Computed values

formula & space group & case & method & volume per atom [Å^3/atom] & experimental value \\
\hline
CuCo & P3m1, trigonal & - & GGA-PBEsol & 11 & - \\
Ni3Pd3FeMn & P-4m2, tetragonal & -0.5% (001) biaxial strain & PET-OMat-S (machine-learned potential) & 13 & - \\
Ti2CaSrO6 & P4/mmm, tetragonal & - & PET-MAD-S 1.6 (machine-learned potential) & 12 & - \\
Nb2W3 & Fmmm & - & GGA-PBEsol & 16 & - \\
Cu4Br3Cl & Pm-3m, cubic & - & GGA-PBE & 19 & - \\
Al3GaB2N6 & P3m1, trigonal & - & LDA & 9 & - \\
Nb2LiNaS6 & R3, rhombohedral & - & GGA-PBEsol & 20 & - \\
In2Ca2O5 & Ima2, orthorhombic & -1% (001) biaxial strain & GGA-PBE & 14 & - \\
B2 GaNi & - & - & GGA-PBE & 13 & volume = 12.09 Å³/atom (diffraction) \\
SiGe & R-3m, rhombohedral & - & PET-OMat-S (machine-learned potential) & 22 & - \\
ZrHfS4 & P-4m2, tetragonal & - & r²SCAN & 21 & - \\
MoAl2 & Fmmm, orthorhombic & - & GGA-PBEsol & 15 & - \\
Au5Ag3 & I4/mmm, tetragonal & -1% (110) biaxial strain & GGA-PBEsol & 17 & - \\
NbTiO4 & P-4m2, tetragonal & - & SevenNet-l3i5 (machine-learned potential) & 11 & - \\
Cu3Li2F6 & C2/m, monoclinic & - & SevenNet-0 (machine-learned potential) & 12 & - \\
AlGa4PAs4 & R3m, rhombohedral & +1% (0001) biaxial strain & SevenNet-0+D3(BJ) (machine-learned potential) & 23 & - \\
M'-TaYO4 & P2/c, monoclinic & initially P2/c & MACE-MPA-0 (machine-learned potential) & 13 & volume = 12.25 Å³/atom (diffraction) \\
AlGaPSb & I212121, orthorhombic & - & SevenNet-0+D3(BJ) (machine-learned potential) & 24 & - \\
Ni2Al3 & R-3m, rhombohedral & - & GGA-PBEsol & 13 & - \\
alpha-cristobalite-like CO2 & P41212, tetragonal & - & GGA-PBE & 8 & CO2 (Pa-3): volume = 14.82 Å³/atom (150 K, diffraction) \\
SnZn4S5 & I-4m2 & - & GGA-PBE & 22 & - \\
ThSbTe & P4/nmm, tetragonal & +1% (100) biaxial strain & GGA-PBEsol & 29 & - \\
BaPO3 & P21/c & +3% uniaxial strain along [100] & PET-OMAD-S (machine-learned potential) & 18 & - \\
MoSTe & R3m, rhombohedral & - & rVV10 & 22 & - \\